DFT results

Within RPBE, a 2D sheet of SnSb$_2$Se$_2$Te$_2$ (uniaxial Δa/a$_0$ = +3.2% at fixed transverse dimensions, with a the shortest lattice vector) (remark: doubtful: the gap is so narrow that the bands may be crossed or inverted) is found to have a calculated VBM–CBM gap of 0.06 eV. ordered Hf$_{0.5}$Zr$_{0.25}$Ti$_{0.25}$Se$_2$ (P$\bar{3}$m1, trigonal) was studied in r2SCAN+D3(BJ), where its V/N equals 24.4 Å3/atom. Within r2SCAN, a 2D sheet of ordered Cd$_{0.5}$Zn$_{0.5}$Cl$_2$ (under an in-plane biaxial strain of +3.6%) is found to have an ionization potential of 8.36 eV. AlIn$_2$N$_2$As (P3m1, trigonal) was studied in PBE, where its near-Fermi-level density of states (DOS, window half-width ≈ 0.2 eV) equals 0.213 states/eV per atom. MnFe6Pt (P4/mmm) (+1% uniaxial strain along [110]) was studied in PBEsol, where its net spin moment equals 2.16 Bohr magnetons per atom. Within GFN1-xTB (tight binding), δ′-dititanium nitride (biaxially strained by +1.5% in the (001) plane) is found to have a strain energy E$_s$ of 3.336 meV per atom and a mean biaxial stress (tension positive) of 2.794 GPa. Within PBE, PbSrCs$_2$Cl$_6$ (P4/mmm, tetragonal) is found to have a V/N of 37.6 Å3/atom. Within PBEsol, alpha-quartz silicon(IV) oxide (P3$_2$21, trigonal) is found to have a V/N of 12.8 Å3/atom. Experiment gives it a volume of 12.62 Å³/atom (diffraction). Cu2ScGaO4 (P-3m1) was studied in PBEsol, where its V/N equals 11.7 Å3/atom. GeSSe (P3m1, trigonal) was studied in PET-MAD-S 1.6+D3(BJ) (machine-learned potential), where its minimum optical phonon frequency ω$_{min}$ at the Γ point (imaginary modes negative) equals 137.9 cm⁻¹. TaNb3O8 (Cmmm) (+1% uniaxial strain along [001]) was studied in r2SCAN, where its V/N equals 11.8 Å3/atom. Within rigid-ion Morse (force field), BaSrTi2O6 (R3m) (-1% biaxial strain in the (0001) plane) (remark: doubtful) is found to have a V/N of 12.3 Å3/atom. Within PBE+D3(BJ), AgSbI$_4$ (P3m1, trigonal) is found to have a V/N of 33.5 Å3/atom. Within r2SCAN, Te$_2$O$_3$Se$_3$ (Cmm2, orthorhombic) (4 GPa) is found to have a V/N of 21.1 Å3/atom. Within PBEsol, hexagonal dilithium peroxide (-0.5% strain applied along the [11$\bar{2}$0] axis) is found to have a lattice constant a of 3.125 angstrom, a c-axis lattice parameter of 7.561 angstrom, a density of 2.390 g cm⁻³, an average nearest-neighbour interatomic distance of 1.785 angstrom, a shortest O–X distance (X in the first shell) of 1.531 angstrom and a longest O–neighbour distance in the first coordination sphere of 1.531 angstrom. In experiments on unstrained LiO (hexagonal, P63/mmc), the density is 2.36 g/cm³. In experiments on unstrained LiO (P63/mmc), a = 3.164, c = 7.724 Å (diffraction). wurtzite gallium monoarsenide (P6$_3$mc, hexagonal) (biaxially strained by +0.75% in the (0001) plane) was studied in PET-OMAD-S (machine-learned potential), where its V/N equals 23.0 Å3/atom. In the lab, unstrained GaAs (F-43m) shows a volume of 22.59 Å³/atom (diffraction).